Computed values

Measurements on Ag (Fm-3m) find a bulk modulus of 103.8 GPa (300 K, adiabatic). We ran r²SCAN+rVV10 on 4H-Ag [P63/mmc, hexagonal] and found that its incompressibility is 113 GPa.
When RuIr3Te8 [P-3m1] is calculated with r²SCAN, the magnetic moment is 0.00 μB per atom.
When Zr24Sn7RuO64 [P-43m] is calculated with HSE06, the calculated energy band gap is 3.72 eV.
When the (20-21) surface of RuB [P-6m2] is calculated with r²SCAN, the γ_surf is 3.08 J/m2.
When cubic ScWMo2 [Fm-3m, cubic] is calculated with r²SCAN, the crystal density is 10.61 g/cc, the E_hull (compound itself excluded from the hull) is 146 meV/atom, the E_coh is 5.67 eV per atom and the density of states at the Fermi energy is 0.97 per eV per atom.
When tetragonal CdIn2GeAs4 [I-42m, tetragonal] is calculated with r²SCAN+rVV10, the incompressibility is 62 GPa.
When a (001)-oriented surface of orthorhombic Y5Ag2Sb2 [Cmce, orthorhombic] is calculated with r²SCAN+rVV10 (remark: perhaps lowered by a distortion), the γ_surf is 1.12 J/m2.
We ran r²SCAN on orthorhombic Ti2V5W5Cd6 [Pmm2, orthorhombic] and found that its elongation of the equilibrium crystal habit is 1.03, its flatness of the minimum-surface-energy crystal shape is 2.73, its largest {hkl} Wulff area fraction is 58 %, its average surface energy of the equilibrium crystal shape is 1.22 J/m2, its formation energy of a 5 nm nanoparticle is 0.173 eV per atom and its ECS sphericity is 0.76.